DFT results

r2SCAN predicts that HfMo2 (I4/mmm) has a volume of 17.3 A^3/atom. Measurements on HfMo2 (Fd-3m) find a volume of 17.93 Å³/atom (diffraction).

r²SCAN shifted to the HSE06 gap predicts that K4GeO4 (P21/c) has a n(589 nm) at 19° from the a axis of 1.63, a refractive index at 589 nm for light polarized along b of 1.63 and a refractive index n for 589 nm light polarised at 41° to the c axis of 1.64.

r²SCAN+rVV10 gives SrCaNi3 (P3m1) a mean Sr Bader volume of 29.3 Å³, a mean Ca Bader volume of 32.0 Å³ and a mean Ni Bader volume of 18.4 Å³.

r²SCAN shifted to the HSE06 gap + spin-orbit coupling predicts that Tl2BiAuBr6 (P1) has a refractive index at 589 nm in a direction 55° from the b axis of 2.41, a refractive index n for 589 nm light polarised at 26° to the c axis of 2.48 and a refractive index nearly perpendicular to (100) at a wavelength of 589 nm of 2.57.

r2SCAN predicts that Ag2Ga7 (P-31m) has a bare Drude plasma energy of 8.51 eV, a lowest unscreened intraband plasma energy over electric-field directions of 7.72 eV, a lowest plasmon energy of 13.07 eV, a negative of the ratio of the real to the imaginary part of the permittivity at 633 nm of 1.3, an opaque-surface solar absorptance α_sol of 14 % and a visible transmittance T_vis at a film thickness of 10 nm of 10 %.

r2SCAN predicts that Sr3Zn3Ga8 (C2/m) has a volume of 20.6 A^3/atom.

r2SCAN gives Hf3GeO8 (I-42m) a mean Hf Bader volume of 9.8 Å³, a mean Ge Bader volume of 6.8 Å³ and a mean O Bader volume of 11.7 Å³.

r2SCAN gives Ga4As3N (P-43m) a density of states at the Fermi energy of 0.048 per eV per atom.

r2SCAN gives Li2MgSnCl6 (R3) a volume of 22.4 A^3/atom.

r2SCAN gives SrRhCuIn (R3m) a volume of 23.5 A^3/atom.

HSE06 predicts that Cu3O3F (P-1) has a magnitude of the largest Cu magnetic moment within atomic spheres of 0.71 μ_B and a magnitude of the largest O magnetic moment within atomic spheres of 0.16 μ_B.

r2SCAN predicts that ScHfTi2Sb2 (I4mm) has an elastic tensor component C11 of 144 GPa, an elastic tensor component C12 of 87.1 GPa, an elastic tensor component C13 of 80.4 GPa, an elastic tensor component C33 of 199 GPa, an elastic tensor component C44 of 49.1 GPa and an elastic tensor component C66 of 111 GPa.